Computed values

formula, space group, system, experiment, functional, remark, result
zinc blende ZnS, F-43m, "neutral Zn interstitial, 32-atom cell", "undoped ZnS (β, F-43m): band gap 3.66 eV", HSE06@PBE, -, computed widest gap near the Fermi level 2.297 eV; computed gap between filled and empty levels 1.059 eV
Pb2TeS(11-20) surface, "R-3m, No. 166", 8.7 Å film, -, GGA-PBE, doubtful: it includes the strain energy of another functional's geometry, surface energy 0.21 J/m²
SrS, -, "(001) slab, about 9 Å thick", -, GGA-PBEsol, -, computed smallest direct gap 2.353 eV
MgMnN2, "I-42d, No. 122", -, -, GGA-PBEsol, doubtful, lattice constant a 4.510 Å; lattice constant c 8.653 Å
Hf3N4, "Fd-3m, No. 227", -, Hf3N4 (I-43d): band gap 2.05 eV (soft X-ray absorption and emission spectroscopy), GLLB-SC, -, computed band gap 2.44 eV
Ge2Si3, "R3m, No. 160", "neutral silicon on the germanium site (next to 4 Ge), 40-atom cell, Si-rich", -, r2SCAN meta-GGA, doubtful: it includes the strain energy of another functional's geometry, formation energy 0.10 eV
In2PN, "P-4m2, No. 115", "neutral vacancy on the indium sublattice, 32-atom cell, from the pure elements", -, PET-OMat-S (machine-learned potential), -, formation energy 3.35 eV
L11 CoPt(11-20) surface, -, 5.3 Å film, -, GGA-PBEsol, -, surface energy 2.36 J/m²
Bi2Sb2STe5, "Pm, No. 6", -, -, PBE+D3(BJ), -, formation energy -0.20 eV per atom
Li2TaNbO6, "R3, No. 146", "mercury replacing lithium (site 1 of 2), 1 in 8", -, LAK, doubtful: it includes the strain energy of another functional's geometry, substitution energy 6.64 eV
fcc Rh(111) surface, -, 8.9 Å film, -, WC, -, density of states within about 0.2 eV of the Fermi level 1.621 states/eV per atom
Ge4TeSe3, "R3m, No. 160", -, "Ge4TeSe3 (alloy, P63mc): bulk modulus 20 GPa (synchrotron powder XRD in a diamond anvil cell)", optB88-vdW, -, bulk modulus 38 GPa
GaTeCl, "Pnnm, No. 58", "2D sheet, 1 layer", -, r2SCAN+D3(BJ)-ATM, -, hole mass (harmonic mean over directions) 0.304 m_e
BaCoNiAs2, "I-4m2, No. 119", -, -, SevenNet-l3i5 (machine-learned potential), without LO-TO splitting, highest zone-center phonon frequency 221 cm⁻¹
InTe, "P-6m2, No. 187", "2D sheet, 1 layer", -, r2SCAN+D3(BJ), doubtful, mean electron effective mass 0.34 electron masses
ilmenite-type LiTaO3, -, -, -, GGA-PBEsol, -, lattice constant a 5.209 Å; lattice constant c 14.21 Å
fcc Pd(111) surface, -, 4.5 Å film, "bulk Pd (Fm-3m): band gap 0 eV (a metal, no gap)", GGA-PBE, -, computed band gap 0.00 eV
rock-salt NiO(001) surface, -, 6.1 Å film, -, GGA-PBEsol, not the ground state, surface energy 0.66 J/m²
Be3Zn3Se3TeS2, "P31m, No. 157", -, -, MACE-MPA-0 (machine-learned potential), -, volume 20.4 Å³ per atom
InGaO3, R32, "Sn substituting for In, 1 in 8", -, GGA-PBE, -, lattice constant a 5.359 Å; lattice constant c 14.18 Å; mean distance from the doped site to its 6 nearest neighbours 2.133 Å; change in volume per atom 0.938 %
Sn3PtS2Se6, -, 2D sheet, -, TPSS, -, computed band gap 1.09 eV
MgZn2Te3, "Imm2, No. 44", "bismuth replacing zinc, 1 in 10", -, WC, -, computed widest gap near the Fermi level 0.889 eV; computed gap between filled and empty levels 0.349 eV
NbAs, I41md, -, -, AM05, doubtful: it includes the strain energy of another functional's geometry, formation energy -0.75 eV per atom
CdHgSSe(11-20) surface, "R3m, No. 160", 4.3 Å film, -, GGA-PBE, -, electron affinity 4.13 eV
In8SbPAs6, "Cm, No. 8", -, -, optB88-vdW, -, energy of mixing from In4PAs3 and In4SbAs3 in the Cm structure 4.622 meV/atom
InAl5Sb6, P2, -, -, GGA-PBEsol, -, lattice constant a 6.229 Å; lattice constant b 6.232 Å; lattice constant c 9.819 Å
Ti2SnGeO8, "Immm, No. 71", -, -, MACE-MPA-0 (machine-learned potential), -, bulk modulus 187 GPa
In5GaSe6, "Cm, No. 8", -, -, r2SCAN+D3(BJ), -, formation energy -0.66 eV per atom
SnGeTe2, Cm, "(010) surface, 4.3 Å film", -, r2SCAN meta-GGA, -, electron affinity 3.85 eV
Cd4Te3S, "P-43m, No. 215", -, -, Stillinger-Weber (force field), -, highest zone-centre vibration of the computed cell 330.5 cm⁻¹; energy of mixing from CdTe and CdS in the F-43m structure 23.63 meV/atom
LiHg3(0001) surface, "P63/mmc, No. 194", 7.2 Å film, -, MACE-MPA-0 (machine-learned potential), -, surface energy 0.32 J/m²
Cs2SnI6(111) surface, "Fm-3m, No. 225", 13.9 Å film, "Cs2SnI6 (Fm-3m): ionisation energy 5.94 eV (powder, 300 K, UPS)", GGA-PBEsol, -, ionization potential 5.74 eV